Computed values

| Compound | Symmetry | System | Functional | Electron-phonon mass enhancement parameter λ | measured |
|---|---|---|---|---|---|
| Y3CO | C2/m | spin-orbit: if heavy | linear response in r2SCAN | 0.37 | - |
| Al2Ti3O | P4_132 | - | linear response in r2SCAN | 0.33 | - |
| Ta4N5 | I4/m | - | linear response in PBEsol | 0.69 | - |
| Nb5Ta2Hf | R-3m | - | linear response in r2SCAN | 1.25 | - |
| Pd2ScSi | Cmcm | - | linear response in r2SCAN | 0.34 | - |
| Mg3B4O | R-3m | - | linear response in PBEsol | 0.59 | - |
| C14 Laves phase Tc2Zr | - | spin-orbit: if heavy | linear response in r2SCAN | 1.19 | - |
| rock-salt indium phosphide | Fm-3m | spin-orbit: if heavy | linear response in r2SCAN | 1.12 | - |
| Ta3Zr2C4O | R-3m | - | linear response in r2SCAN | 1.02 | - |
| Ir4Si5 | P2_1/m | - | linear response in r2SCAN | 0.31 | - |
| MgNbB4 | Pmmm | - | linear response in r2SCAN | 0.29 | - |
| SrNi2Si | R-3m | - | linear response in r2SCAN | 0.32 | - |
| Heusler SnPd2Dy | - | - | linear response in r2SCAN | 1.54 | - |
| B2 RuSc | - | - | linear response in r2SCAN | 0.36 | - |
| V3Ti2C5 | R-3m | spin-orbit: if heavy | linear response in r2SCAN | 0.93 | - |
| AlB2-type NbB2 | P6/mmm | - | linear response in PBEsol | 0.69 | electron–phonon coupling constant 0.36 (polycrystal, by McMillan's formula, McMillan formula from calorimetric Tc and Debye temperature) |